DFT results

Q: What does DFT-PBE give for monoclinic Zr6AlSb (zirconium aluminum antimonide) (C2/m)?
A: The density of states within about 0.2 eV of the Fermi energy is 1.088 states/eV per atom.

Task: estimate the SevenNet-l3i5 (machine-learned potential) result for cubic ZnHfF6 (zinc hafnium fluoride) (Fm-3m).
Answer: polycrystalline P-wave velocity 5.337 km s⁻¹, polycrystalline transverse sound velocity 2.590 km s⁻¹ and θD from elastic constants 339.1 K

Q: What does PBE+D3(BJ) give for monoclinic ordered Sb2S1.5Se1.5 (P2/m)?
A: The ΔEf is -0.3 eV atom⁻¹.

Q: What does HSE06@PBE give for monoclinic SnGeSb4Te8 (C2/m) (remark: doubtful: the step to a band edge, which was taken from another method's bands, may not hold here)?
A: The calculated direct band gap is 0.345 eV.

Q: What does TPSS give for tetragonal ordered PbS0.5Se0.5 (P4/nmm)?
A: The calculated band gap Eg is 0.3 eV.
Experimentally, PbS0.5Se0.5 (alloy, Fm-3m) has a band gap of 0.33 eV (300 K).

Q: What does DFT-HSE06 give for MnCd2S3 (I-4m2)?
A: The calculated band gap Eg is 2.5 eV.

Q: What does DFT-PBE give for tetragonal intermetallic TiAlCu2 (P4mm)?
A: The density of states within about 0.2 eV of the Fermi energy is 0.635 states/eV per atom and the Fermi velocity averaged over the Fermi surface is 3.658 10⁵ m/s.

Task: estimate the SevenNet-0 (machine-learned potential) result for monoclinic Ge6SiC5 (Cm) (at 8 GPa) (remark: doubtful: it relaxed to a cell whose proportions differ from the given one's by over 8%).
Answer: average volume per atom 13 Å^3/atom

Task: estimate the DFT (LDA) result for LiCa2YTi4O12 (I4/mmm) (at 4 GPa).
Answer: length of lattice vector a 5.342 Å, unit-cell parameter c 15.09 Å, theoretical density 4.315 g/cm3, avg. NN distance rNN 2.029 Å and ⟨dNN⟩ (Y site, 12-fold coordination) 2.626 Å

Task: estimate the DFT-PBEsol result for Pd3Ga7 (Im-3m).
Answer: average volume per atom 17 Å^3/atom

Task: estimate the DFT-PBE result for monoclinic ordered Sc0.25Al0.75N (Pm).
Answer: ΔEf -1.5 eV atom⁻¹

Task: estimate the DFT-PBE result for monoclinic Ta2W3CrC6 (tantalum tungsten chromium carbide) (Cm) (remark: doubtful: it includes the strain energy of another functional's geometry).
Answer: ΔEf -0.1 eV atom⁻¹

Task: estimate the PBE+D3(BJ) result for Mg2CdZnO4 (P3m1) (P3m1 order with 40% unlike pairs).
Answer: calculated band gap Eg 1.0 eV

Q: What does MACE-MPA-0 (machine-learned potential) give for AgIn (P3m1) (+2.4% biaxial strain in the (0001) plane, other dimensions held)?
A: The strain energy per atom is 7.367 meV atom⁻¹ and the average in-plane stress (tensile positive) is 2.070 GPa.

Q: What does HSE06@PBE give for trigonal Ge2SbAsTe5 (P3m1) (+1.6% biaxial strain in the (0001) plane) (remark: doubtful: the step to a band edge, which was taken from another method's bands, may not hold here)?
A: The calculated band gap Eg is 0.4 eV.

Q: What does DFT-PBEsol give for alpha-cristobalite SiO2 (P41212) (-1% uniaxial strain along [001])?
A: The mean lateral strain ε_lat is -0.135 %.

Task: estimate the SevenNet-0 (machine-learned potential) result for tetragonal intermetallic LaAuAl3 (I4mm).
Answer: average volume per atom 21 Å^3/atom

Task: estimate the vdW-DF-C09 result for rhombohedral Li2SbNbO6 (R-3) (remark: without LO-TO splitting).
Answer: highest Γ-point phonon frequency 804 cm-1

Task: estimate the DFT-PBEsol result for CaHgOS (P63mc) (-0.8% biaxial strain in the (0001) plane).
Answer: average volume per atom 19 Å^3/atom

Task: estimate the HSE06@PBE result for Cs2Ge2Br3I3 (Pmmm) (at 1.5 GPa).
Answer: calculated direct band gap 0.835 eV

Q: What does SevenNet-l3i5 (machine-learned potential) give for orthorhombic GeHfO4 (Cmmm)?
A: The ΔEf is -2.5 eV atom⁻¹.

Task: estimate the SevenNet-l3i5+D3(BJ) (machine-learned potential) result for In3ScO6 (R3).
Answer: frequency of the lowest Γ-point optical mode (negative values denote imaginary frequencies) 129.1 cm-1

Q: What does PBE0@PBE give for tetragonal Zr2GeSiO8 (P-4m2) (+3% biaxial strain in the (100) plane)?
A: The calculated direct band gap is 6.950 eV.

Q: What does DFT (LDA) give for hexagonal intermetallic Zr4Al3 (P6/mmm) (+2.4% biaxial strain in the (0001) plane)?
A: The density of states within about 0.2 eV of the Fermi energy is 0.513 states/eV per atom.